Computed values

We ran r²SCAN on orthorhombic ZrV2C [Cmcm] and found that its ΔEf is -0.39 eV atom⁻¹.

We ran r²SCAN on LaV2Si2C [P4/mmm] and found that its ΔEf is -0.68 eV atom⁻¹.

When tetragonal TlKCdO2 [I4mm] is calculated with r²SCAN, the ΔEf is -0.92 eV atom⁻¹.

We ran TM on monoclinic NbP2 [C2/m] and found that its ΔEf is -0.77 eV atom⁻¹.

When Pt3Mg2In [P4/mmm] is calculated with HSE, the ΔEf is -0.84 eV atom⁻¹.

When CaBi2O4 [C2/m] is calculated with AM05 (remark: doubtful: it includes the strain energy of another functional's geometry), the ΔEf is -1.80 eV atom⁻¹.

When rhombohedral Ti2Ta2Ru2Co3Ni3 [R3m] (m/n superlattice, m = 1, n = 1) is calculated with HSE, the ΔEf is 0.00 eV atom⁻¹.

We ran r2SCAN+rVV10 on rhombohedral NbTaCo3Ir [R3m] (remark: doubtful: it includes the strain energy of another functional's geometry) and found that its ΔEf is -0.24 eV atom⁻¹.

We ran MACE-MPA-0 (machine-learned potential) on rhombohedral NaTmS2 [R-3m] and found that its ΔEf is -1.87 eV atom⁻¹.

We ran HSE on tetragonal ScSF [P4/nmm] and found that its ΔEf is -2.92 eV atom⁻¹.

When orthorhombic TiRhCu2Ni2 [Imm2] (m/n superlattice, m = 1, n = 1) is calculated with RPA@r2SCAN, the ΔEf is -0.21 eV atom⁻¹.

When Ag3In [I4/mmm] is calculated with PET-OMat-S (machine-learned potential), the ΔEf is -0.06 eV atom⁻¹.

When monoclinic Hf2Ti2Te3Se3 [Pm] (m/n superlattice, m = 1, n = 1) is calculated with r²SCAN (remark: doubtful: it includes the strain energy of another functional's geometry), the ΔEf is -1.09 eV atom⁻¹.

We ran TPSS on tetragonal TaIr [P4/mmm] and found that its ΔEf is -0.59 eV atom⁻¹.

We ran HSE on monoclinic Cu2AlGaO4 [P2/m] (m/n superlattice, m = 1, n = 1) and found that its ΔEf is -1.80 eV atom⁻¹.

We ran LDA on cubic Hf6PtPd [Pm-3] (remark: doubtful: it includes the strain energy of another functional's geometry) and found that its ΔEf is -0.43 eV atom⁻¹.

We ran GGA-PBEsol on monoclinic CrWMn2O8 [C2/m] (m/n superlattice, m = 2, n = 2) and found that its ΔEf is -1.82 eV atom⁻¹.

When tetragonal MnFe2Si [P4/mmm] is calculated with PET-OMat-S (machine-learned potential), the ΔEf is -0.28 eV atom⁻¹.

When orthorhombic FeRuN4 [P2_12_12] (m/n superlattice, m = 2, n = 2) is calculated with HSE, the ΔEf is 0.45 eV atom⁻¹.

When monoclinic Zr2Ir4SnSi [C2/m] (m/n superlattice, m = 2, n = 2) is calculated with r²SCAN, the ΔEf is -0.74 eV atom⁻¹.

We ran r2SCAN+D3(BJ) on hexagonal AgAu6In [P-6m2] (remark: doubtful: it includes the strain energy of another functional's geometry) and found that its ΔEf is -0.11 eV atom⁻¹.

We ran MS2 on CsCl-type RhAl (remark: doubtful: it includes the strain energy of another functional's geometry) and found that its ΔEf is -1.09 eV atom⁻¹. As measured, it has a formation enthalpy of -212.7 kJ/mol (powder, direct synthesis calorimetry).

We ran SCAN+rVV10 on monoclinic MgPb2SnSe4 [C2/m] (remark: doubtful: it includes the strain energy of another functional's geometry) and found that its ΔEf is -0.70 eV atom⁻¹.

We ran PET-OMat-S (machine-learned potential) on tetragonal LiCuAl2S4 [I-4] and found that its ΔEf is -1.06 eV atom⁻¹.

We ran OFR2 on hexagonal HfNiGe [P-6m2] (remark: doubtful: it includes the strain energy of another functional's geometry) and found that its ΔEf is -0.68 eV atom⁻¹.

When NbWGa [I4mm] is calculated with RPA@r2SCAN, the ΔEf is -0.08 eV atom⁻¹.

We ran PET-OMAD-S (machine-learned potential) on tetragonal CuAl2Ru2 [P4/m] (m/n superlattice, m = 1, n = 1) and found that its ΔEf is -0.39 eV atom⁻¹.

When tetragonal Hf2As [I4/mmm] is calculated with GGA-PBEsol, the ΔEf is -0.76 eV atom⁻¹.

We ran r²SCAN on orthorhombic YTaO4 [Cmc2_1] and found that its ΔEf is -3.51 eV atom⁻¹. Experimentally, YTaO4 (M' monoclinic, P2/c) has a formation enthalpy of -2067 kJ/mol, or -3.571 eV/atom (powder, 298 K, oxide melt solution calorimetry with literature oxide enthalpies).

We ran MACE-MPA-0 (machine-learned potential) on La2Au2AlInGa4 [Pmm2] (1 + 1 superlattice) and found that its ΔEf is -0.64 eV atom⁻¹.

When orthorhombic CsRb3Pt2Bi2Sb2 [Amm2] (m/n superlattice, m = 1, n = 1) is calculated with HSE, the ΔEf is -0.52 eV atom⁻¹.

We ran r²SCAN on hexagonal Ti6AlSn [P-6m2] (m/n superlattice, m = 1, n = 1) and found that its ΔEf is -0.31 eV atom⁻¹.